Computed values

Calculations on HfCl3Br (Pmn2_1, orthorhombic) with rVV10 yield an average volume per atom of 31.7 Å^3/atom. With r²SCAN, we obtain for SrAu2Zn (R-3m, rhombohedral) an average volume per atom of 23.4 Å^3/atom. With MACE-MPA-0 (machine-learned potential), we obtain for YPdAg4 (R3m) an average volume per atom of 19.5 Å^3/atom. Calculations on PdAuIn2 (Fm-3m, cubic) with r²SCAN yield an average volume per atom of 18.7 Å^3/atom. Calculations on MnPt (platinum manganese) (Pmma, orthorhombic) with HSE06 (remark: not the ground state; doubtful) yield an average volume per atom of 15.4 Å^3/atom. Experiment gives MnPt (P4/mmm) a volume of 14.66 Å³/atom (diffraction). Calculations on Ti5TaAl2C4 (P-3m1, trigonal) with r²SCAN yield an average volume per atom of 12.8 Å^3/atom. With LDA, we obtain for SrPd2SiAs (I4mm, tetragonal) an average volume per atom of 18.2 Å^3/atom. With Stillinger-Weber (force field), we obtain for Cd4ZnSe2Te3 (R3m, rhombohedral) an average volume per atom of 30.2 Å^3/atom. With PBEsol, we obtain for Sc2N (P6_3mc, hexagonal) (biaxial ε∥ = +2.4%, (11-20) plane) an average volume per atom of 16.3 Å^3/atom. Calculations on C54 titanium digermanide (Fddd, orthorhombic) (biaxial ε∥ = -1%, (100) plane) with HSE06 yield an average volume per atom of 15.4 Å^3/atom. Experiment gives unstrained TiGe2 (Fddd) a volume of 15.97 Å³/atom (diffraction). With PBEsol, we obtain for ScPd5S (P4/mmm) an average volume per atom of 15.2 Å^3/atom. Calculations on Ba2HfTiRh2P4 (C222, orthorhombic) with HSE06 yield an average volume per atom of 21.2 Å^3/atom. Calculations on rock-salt gallium nitride (biaxial ε∥ = -1%, (111) plane) with MS2 yield an average volume per atom of 9.4 Å^3/atom. Experiment gives unstrained GaN (P63mc) a volume of 11.52 Å³/atom (diffraction). With HSE06, we obtain for CrMoAu10 (C2/m) an average volume per atom of 17.5 Å^3/atom. With r²SCAN, we obtain for Sc2Au3In2 (R-3m) an average volume per atom of 21.2 Å^3/atom. With PET-MAD-S 1.6 (machine-learned potential), we obtain for stannite Cu2ZnGeTe4 (uniaxial [100] strain of +0.75%) an average volume per atom of 27.3 Å^3/atom.